* cubic TiCo4Pt (#216), iridium-for-cobalt substitution (Ir_Co), 1/16 substitution: r2SCAN (remark: doubtful) density of states within about 0.4 eV of the Fermi energy 0.990 states/eV per atom, degree of spin polarisation around E_F -57.94 %, net spin magnetic moment per cell 24.78 Bohr magnetons, maximum local spin moment 1.925 Bohr magnetons
* MgO2 (Pa-3), In substituting for Mg, 25% In: PBEsol+SOC net spin magnetic moment per cell 1 Bohr magnetons, maximum local spin moment 0.412 Bohr magnetons, max. abs. orbital moment on a single atom 0.000 Bohr magnetons
* tetragonal Cs4TeHI(1 0 0) slab (#107), d_slab = 11.3 Å: r2SCAN EA 0.82 eV
* monoclinic PdNi7GeSi7 (#6), neutral vacancy on the silicon sublattice (V_Si) (site 3 of 7), 32-atom simulation cell: rev-vdW-DF2 density of states within about 0.4 eV of the Fermi energy 0.311 states/eV per atom
* rhombohedral YPdAu4 (#160), cadmium-for-gold substitution (Cd_Au) (6-fold site), with 6.25% cadmium: HSE06 density of states within about 0.4 eV of the Fermi energy 0.368 states/eV per atom
* Ni5GaAs (P4/mmm), Si substituting for As, 1 in 4: r2SCAN density of states within about 0.4 eV of the Fermi energy 0.601 states/eV per atom
* trigonal CsKSeF6 (#149), neutral lithium in an interstitial position (Li_i), 27-atom supercell, elemental reference states: r2SCAN+D3(BJ) (remark: doubtful: it includes the strain energy of another functional's geometry) ΔE_f 0.73 eV
* orthorhombic Nb5Sn(1 0 0) slab (#65), d_slab = 9.2 Å: EV93 work function 4.06 eV
* tetragonal ScV4Al8 (#139), zinc-for-aluminum substitution (Zn_Al) (10-fold site), 1/16 substitution: PBEsol (remark: doubtful: it relaxed to a cell whose proportions differ from the given one's by over 8%) density of states within about 0.4 eV of the Fermi energy 0.754 states/eV per atom
* tetragonal Rh2MoO6(0 0 1) slab (#136), d_slab = 9.0 Å: PBEsol surface energy per unit area 1.54 J/m^2
* trigonal ZrSn2Se6 (#164), phosphorus-for-selenium substitution (P_Se) (site 3 of 3), 1/24 substitution: r2SCAN+rVV10 theoretical largest eigenvalue gap in the neighborhood of the Fermi level 0.520 eV, theoretical E_LUMO − E_HOMO 0.000 eV
* BaCuBi (I41md): PBEsol softest optical mode frequency at q = 0 (negative if unstable) 43.38 cm-1
* trigonal HfMo2O8 (#164), nanosheet, layer number N = 1: LDA ionization energy 9.09 eV
* CeAl, slab model of the (110) surface, ~9 Å thick, outermost Ce replaced by Y: r2SCAN density of states within about 0.2 eV of the Fermi energy 1.144 states/eV per atom, degree of spin polarisation around E_F 45.89 %, maximum local spin moment 1.110 Bohr magnetons
* InSiTe3, nanosheet: SCAN+rVV10 ionization energy 5.49 eV
* B1 CrN: PBEsol+DMFT (remark: not the ground state) largest persistent d-electron local moment in the paramagnet 2.785 Bohr magnetons, maximum instantaneous local moment of a d shell 3.004 Bohr magnetons
* monoclinic La4CoCl5 (#12), neutral vacancy on the chlorine sublattice (V_Cl) (site 1 of 3), 30-atom supercell, elemental reference states: PBEsol ΔE_f 4.08 eV
* tetragonal ScZrTi2P2 (#107), neutral vacancy on the titanium sublattice (V_Ti), 30-atom supercell, elemental reference states: PBEsol ΔE_f 1.47 eV
* orthorhombic Ca2LaRh (#63): r2SCAN+SOC density of states within about 0.2 eV of the Fermi energy 0.626 states/eV per atom
* hexagonal KPbP (#186), neutral potassium on the lead site (K_Pb), 24-atom supercell, elemental reference states: PBEsol ΔE_f 1.31 eV
* BiSeBr, neutral Bi vacancy in a sheet, 36-atom cell: HSE06 theoretical largest eigenvalue gap in the neighborhood of the Fermi level 1.323 eV, theoretical E_LUMO − E_HOMO 0.874 eV, net spin magnetic moment per cell 3 Bohr magnetons, maximum local spin moment 0.525 Bohr magnetons
* orthorhombic VNbO4(1 0 0) slab (#35), d_slab = 9.9 Å: HSE06 work function 4.51 eV
* triclinic Sn2Si5Ge7 (#1), arsenic-for-germanium substitution (As_Ge) (site 2 of 7), 1/14 substitution: LDA (remark: doubtful: it includes the strain energy of another functional's geometry) substitution energy E_sub 0.36 eV
* MoReS3Se (P2/m): HSE06+D3(BJ) (remark: doubtful: it includes the strain energy of another functional's geometry) formation enthalpy -0.68 eV per atom
* tetragonal TaNi2Al2Ge (#139): r2SCAN formation enthalpy -0.39 eV per atom
* monoclinic Sc6GeTe5(0 1 0) slab (#12), d_slab = 12.2 Å: r2SCAN surface energy per unit area 0.64 J/m^2
* LaYRh2Ge4 (C2/m), neutral Ge interstitial, 32-atom cell, from the pure elements: BEEF-vdW (remark: doubtful: it includes the strain energy of another functional's geometry) ΔE_f 1.03 eV
* orthorhombic Si4C3Ge(0 1 0) slab (#31), d_slab = 11.5 Å: PBEsol surface energy per unit area 1.24 J/m^2
* tetragonal SrPt2CuGa (#119): r2SCAN theoretical energy gap 0.00 eV
* fluorite-type PtSn2, cobalt-for-platinum substitution (Co_Pt), 1/8 substitution: vdW-DF-C09 (remark: doubtful) density of states within about 0.4 eV of the Fermi energy 0.347 states/eV per atom
* tetragonal YScIn2N4(1 1 0) slab (#99), d_slab = 4.7 Å: r2SCAN ionization energy 3.85 eV
* CaAlB3O7 (Cmme): r2SCAN length of lattice vector a 7.959 Å, unit cell dimension b 11.72 Å, c lattice constant 4.368 Å; vs experiment: a = 7.97, b = 11.722, c = 4.374 Å (diffraction, on the paper's own axes)